MgTl2SiSe4 (I-42m) / PBEsol / volume 25.6 Å3/atom
BaSrMg2SeS3 (Pmm2) / r²SCAN / volume 25.2 Å3/atom
Zr3GeO8 (I-42m) / MS0 / volume 11.0 Å3/atom; vs experiment: volume = 10.91 Å³/atom (diffraction)
dizirconium silicide (Zr2Si) (I4/mcm), (001) biaxial strain, ε = -1.6% / mBEEF / volume 18.7 Å3/atom; vs experiment: unstrained Zr2Si (I4/mcm): volume = 19.29 Å³/atom (diffraction)
LaAuAlSi2 (I4mm) / rVV10 / volume 20.5 Å3/atom
MgCd5Te6 (C222) / PBEsol+D3(BJ) / volume 33.4 Å3/atom
AuSnSb2 (Cmmm), under 2 GPa pressure / HSE06 / volume 24.9 Å3/atom
anti-CdI2-type dititanium oxide, -1% uniaxial strain parallel to [1-100] / LDA / volume 11.5 Å3/atom
InAl2Te3 (C2/m) / PET-OMAD-S+D3(BJ) (machine-learned potential) / volume 29.5 Å3/atom
Ir3RhIn4 (Im-3m) / PET-OMAD-S (machine-learned potential) / volume 16.5 Å3/atom
PdSnSe2 (R-3m) / SG4 / volume 20.6 Å3/atom
Ta5Pd2 (I4/mmm), +1.6% biaxial strain in the (001) plane / MACE-MPA-0 (machine-learned potential) / volume 17.5 Å3/atom
LiCuZn2 (Immm) / r²SCAN / volume 12.7 Å3/atom
NiTaP2 (P63/mmc) / LDA / volume 13.5 Å3/atom
Zn6SSe5 (P3m1) / AM05 / volume 22.6 Å3/atom
Ba2ScO4 (I4/mmm) / r²SCAN / volume 16.5 Å3/atom
NbTa2W3 (Cmm2) / r²SCAN / volume 16.9 Å3/atom
WMoCoAl (F-43m) / MACE-MPA-0 (machine-learned potential) / volume 13.9 Å3/atom
CaInF6 (Fm-3m) / r²SCAN / volume 20.0 Å3/atom
BaAl2Zn2 (I4/mmm) / PBEsol / volume 21.5 Å3/atom
Mg3Zr2 (R-3m), (0001) biaxial strain, ε = +2% / PBEsol / volume 23.3 Å3/atom
Hf2TiAl (P4/mmm) / SCAN+rVV10 / volume 18.5 Å3/atom
La3CAs (Pm-3m) / PET-MAD-S 1.6 (machine-learned potential) / volume 26.3 Å3/atom
LuNbS4 (I41/a) / PET-OMAD-S (machine-learned potential) / volume 21.1 Å3/atom